First-principles data

Formula, Symmetry, Case, Functional, Remark, Result, lab value
NbAuK2O4, P-6m2, -, DFT-PBE, "doubtful: the k-mesh, or the interpolation on it, may be too coarse", density of states N(E) averaged over approximately E_F ± 0.2 eV 0.162 states/eV per atom, -
Cu3Pt2, P63/mmc, -, r2SCAN+SOC, -, density of states N(E) averaged over approximately E_F ± 0.2 eV 0.882 states/eV per atom, -
FeNaO2, R-3m, [0001] axis strained uniaxially by -0.8%, DFT (LDA), -, density of states N(E) averaged over approximately E_F ± 0.2 eV 0.855 states/eV per atom; average band velocity magnitude at E_F 0.531 10⁵ m/s; spin polarization near the Fermi level -100 %; largest on-site spin moment 0.845 Bohr magnetons; elastic strain energy 0.347 meV per atom; applied uniaxial stress (σ > 0 for tension) -1.671 GPa, "unstrained FeNaO2 (β, Pna21): ordered moment 4.2 μB (for Fe, 290 K)"
SnNiAg2, Pm, "under biaxial strain of +2.25% in the (001) plane, other dimensions fixed", PW91, -, "density of states N(E) averaged over approximately E_F ± 0.2 eV 0.513 states/eV per atom; elastic strain energy 11.44 meV per atom; average in-plane normal stress (+ tensile, − compressive) 4.171 GPa", -
RhIr3, C2/m, sheared by +3.38% between the [100] and [010] axes, DFT (r2SCAN), -, density of states N(E) averaged over approximately E_F ± 0.2 eV 0.929 states/eV per atom, -
Tl2Ni3S2, R-3m, -, WC, -, density of states N(E) averaged over approximately E_F ± 0.2 eV 0.606 states/eV per atom, -
Heusler GaMnCo2, Fm-3m, -, MS2, -, density of states N(E) averaged over approximately E_F ± 0.2 eV 0.432 states/eV per atom; average band velocity magnitude at E_F 2.822 10⁵ m/s; spin polarization near the Fermi level 82.77 %; largest on-site spin moment 2.526 Bohr magnetons, "ordered moment 3 μB (L21, for Mn)"
RuTiO4, Cmmm, ε_biax = +3% in the (100) plane, DFT (LDA), -, density of states N(E) averaged over approximately E_F ± 0.2 eV 0.724 states/eV per atom; spin polarization near the Fermi level -37.56 %; largest on-site spin moment 0.615 Bohr magnetons, -
PbSiAs2, R3m, on the lattice of PbSiSb2, PW91, -, density of states N(E) averaged over approximately E_F ± 0.2 eV 0.553 states/eV per atom; average band velocity magnitude at E_F 6.071 10⁵ m/s, -
Co3Fe4, R3, external pressure of 10 GPa, DFT-PBE, doubtful, density of states N(E) averaged over approximately E_F ± 0.2 eV 1.126 states/eV per atom; spin polarization near the Fermi level -33.33 %, -
PbSiGe2, R3m, -, LAK, -, density of states N(E) averaged over approximately E_F ± 0.2 eV 0.089 states/eV per atom, -
NbAlCr2Te6, R3, -, LAK, -, density of states N(E) averaged over approximately E_F ± 0.2 eV 0.265 states/eV per atom; spin polarization near the Fermi level -75.89 %; largest on-site spin moment 2.996 Bohr magnetons, -
InAu, Cmmm, external pressure of 6 GPa, DFT-PBE, -, density of states N(E) averaged over approximately E_F ± 0.2 eV 0.260 states/eV per atom, -
Cd2Zn, I4/mmm, -, DFT (r2SCAN), -, density of states N(E) averaged over approximately E_F ± 0.2 eV 0.342 states/eV per atom; average band velocity magnitude at E_F 13.45 10⁵ m/s, -
Ag3Mn2La, P6/mmm, -, DFT-PBE, -, density of states N(E) averaged over approximately E_F ± 0.2 eV 0.863 states/eV per atom; spin polarization near the Fermi level -45.70 %; largest on-site spin moment 4.186 Bohr magnetons, -
PbSi3C3Sn, P3m1, -, WC, -, density of states N(E) averaged over approximately E_F ± 0.2 eV 0.215 states/eV per atom, -
C40 TaSi2, -, -, DFT (r2SCAN), doubtful, density of states N(E) averaged over approximately E_F ± 0.2 eV 0.339 states/eV per atom, -
LaTiO2S, P4/mmm, -, DFT (r2SCAN), -, density of states N(E) averaged over approximately E_F ± 0.2 eV 0.374 states/eV per atom, -
CaF2-type NiSi2, -, -, DFT (r2SCAN), -, density of states N(E) averaged over approximately E_F ± 0.2 eV 0.271 states/eV per atom; average band velocity magnitude at E_F 6.762 10⁵ m/s, -
MnAlSr2O5F, Pmmm, -, DFT-PBEsol, not the ground state; doubtful, density of states N(E) averaged over approximately E_F ± 0.2 eV 0.080 states/eV per atom; spin polarization near the Fermi level 77.41 %, -
Zr2NbO6, P-3m1, "under biaxial strain of +1% in the (11-20) plane, other dimensions fixed", DFT-PBE, -, "density of states N(E) averaged over approximately E_F ± 0.2 eV 0.678 states/eV per atom; elastic strain energy 3.215 meV per atom; average in-plane normal stress (+ tensile, − compressive) 5.125 GPa", -
LiW2O6, Fm-3m, -, DFT-PBEsol, -, density of states N(E) averaged over approximately E_F ± 0.2 eV 0.145 states/eV per atom, -
AlRh4Zr2Sb, R-3m, -, WC, -, density of states N(E) averaged over approximately E_F ± 0.2 eV 0.416 states/eV per atom, -
BaYMn2O5, P4/mmm, -, DFT-PBEsol, not the ground state, density of states N(E) averaged over approximately E_F ± 0.2 eV 0.287 states/eV per atom; spin polarization near the Fermi level 9.18 %; largest on-site spin moment 3.548 Bohr magnetons, "BaYMn2O5 (P4/nmm): ordered moment 3.91 μB (for Mn, powder neutron diffraction)"